We ran r2SCAN+rVV10 on rhombohedral HgIn<sub>2</sub>Te<sub>4</sub> (R3) and found that its mean atomic volume is 37.5 Å³/atom. As measured, HgIn2Te4 (I-4) has a volume of 33.81 Å³/atom (diffraction).
We ran r²SCAN on tetragonal Cs<sub>8</sub>Zn<sub>3</sub>BeTi<sub>4</sub>O<sub>16</sub> (I-4) and found that its mean atomic volume is 18.4 Å³/atom.
When monoclinic NbSbO<sub>5</sub> (C2) is calculated with HSE06, the mean atomic volume is 11.8 Å³/atom.
We ran r²SCAN on Ti2Fe2Ir2ZnSi (P4mm) and found that its mean atomic volume is 12.7 Å³/atom.
When trigonal Na<sub>3</sub>Ba<sub>2</sub>NbP<sub>4</sub> (P-3m1) is calculated with HSE06, the mean atomic volume is 27.7 Å³/atom.
When Sc2SbTe (Pmma) is calculated with r2SCAN+rVV10, the mean atomic volume is 25.5 Å³/atom.
When Sc3CS2 (P-3m1) is calculated with r²SCAN, the mean atomic volume is 16.0 Å³/atom.
We ran r2SCAN+rVV10 on rhombohedral BaSn<sub>2</sub>Sb<sub>2</sub> (R-3m) and found that its mean atomic volume is 34.0 Å³/atom.
We ran r2SCAN+rVV10 on ZrNb5InSb (Pmm2) and found that its mean atomic volume is 19.0 Å³/atom.
We ran r2SCAN+rVV10 on monoclinic rubidium metaphosphate (P2<sub>1</sub>/c) and found that its mean atomic volume is 16.1 Å³/atom. As measured, it has a volume of 16.50 Å³/atom (diffraction).
We ran r2SCAN+U on orthorhombic Tl<sub>2</sub>RuO<sub>4</sub> (Pnma) and found that its mean atomic volume is 19.2 Å³/atom.
We ran r²SCAN on triclinic HfTiNb<sub>2</sub>O<sub>6</sub>N<sub>2</sub> (P-1) and found that its mean atomic volume is 10.7 Å³/atom.